DFT results

1. monoclinic Hf₂Al₂O₇ (C2/m): r2SCAN meta-GGA theoretical min. direct gap 4.274 eV
2. VNi7Ge2 (I4/mmm): AM05 volume 12.2 Å³ per atom
3. Zr2TiGe6 (C222): PET-OMat-S (machine-learned potential) G_VRH 65.94 GPa, E_Hill 164.0 GPa, Poisson's ratio (Voigt–Reuss–Hill average) 0.244, longitudinal sound velocity v_l (polycrystalline) 5.299 km/s, polycrystalline transverse sound velocity 3.085 km/s, elastic Debye temperature θ_D 390.7 K
4. tetragonal RuNiSmGe₂ (I4̄m2): PBEsol+U (remark: doubtful: the cell isn't fully relaxed) theoretical VBM–CBM gap 0.00 eV
5. hexagonal In₃AuPd₅ (P6₃/mcm), under an applied pressure of 2.5 GPa: vdW-DF2 electronic density of states near the Fermi level (within about 0.4 eV) 0.396 states/eV per atom
6. monoclinic BiAgCuO₃ (Pc): HSE06 hybrid DFT theoretical min. direct gap 0.424 eV
7. WAu5 (P-62m): EAM (force field) G_VRH 29.10 GPa, E_Hill 82.35 GPa, c11 205.0 GPa, c12 150.6 GPa, c13 127.1 GPa, c33 237.6 GPa
8. tetragonal InCs₂H₅ (P4/mmm), +2% [110] uniaxial strain: DFT (PBEsol) volume 21.1 Å³ per atom
9. tetragonal ZnAuAgSiS₄ (I4̄), biaxially strained by +1% in the (001) plane: HSE06 hybrid DFT conduction-band effective mass 0.21 m_e
10. rhombohedral CuCPS (R3m), R3m configuration, 55% heteroatomic pairs: PET-OMat-S (machine-learned potential) (remark: doubtful: it relaxed to a cell whose proportions differ from the given one's by over 8%) formation energy from the elements 0.43 eV per atom
11. orthorhombic CuFe₃ (Cmcm): r2SCAN+rVV10 formation energy from the elements 0.12 eV per atom
12. C4H6O2S2 (P-1), at 4.5 GPa: PBEsol+D3(BJ) theoretical VBM–CBM gap 2.32 eV
13. triclinic Ag₃CuSi₂Se₆ (P1), under an applied pressure of 2 GPa: PET-OMat-S (machine-learned potential) volume 23.3 Å³ per atom
14. triclinic C₁₀H₅ClO₃ (P1̄): r2SCAN+D3(BJ) longest Cl bond length in the first coordination shell 1.736 Å
15. tetragonal BiZrEr (P4/nmm): r2SCAN+SOC magnetization M 0.90 μB/atom
16. monoclinic WMoZr₆N₁₂ (Cm): r2SCAN meta-GGA hole effective mass (harmonic mean over directions) 1.714 m_e
17. rhombohedral Si₃H₁₂AlN (R3m): mTASK conduction-band effective mass 1.42 m_e
18. tetragonal Mn₂MgB₂ (I4/mmm): DFT (PBEsol) volume 9.8 Å³ per atom
19. Mg3Sc2Co2 (C2/m): r2SCAN meta-GGA electronic density of states near the Fermi level (within about 0.2 eV) 0.607 states/eV per atom
20. MgZr3N (Pm-3m): r2SCAN meta-GGA Poisson's ratio (Voigt–Reuss–Hill average) 0.274, longitudinal sound velocity v_l (polycrystalline) 6.371 km/s, polycrystalline transverse sound velocity 3.554 km/s, elastic Debye temperature θ_D 445.8 K
21. orthorhombic AgSbTe₂ (Amm2): DFT (PBEsol) polycrystalline transverse sound velocity 1.621 km/s, elastic Debye temperature θ_D 181.9 K; vs expt.: AgSbTe2 (alloy, Fm-3m): transverse speed of sound 1.629 km/s (97% dense, ultrasonic pulse-echo)
22. monoclinic C₄H₉NO₄Se (Pc): HSE06+D3(BJ) (remark: doubtful: the cell isn't fully relaxed) volume 9.8 Å³ per atom
23. monoclinic SnAgFrCl₂F₄ (C2), biaxially strained by -0.8% in the (001) plane: r2SCAN+rVV10 (remark: doubtful) hole effective mass (harmonic mean over directions) 6.274 m_e
24. monoclinic Al₄CuNi₄Ir (Cm): WC electronic density of states near the Fermi level (within about 0.2 eV) 0.425 states/eV per atom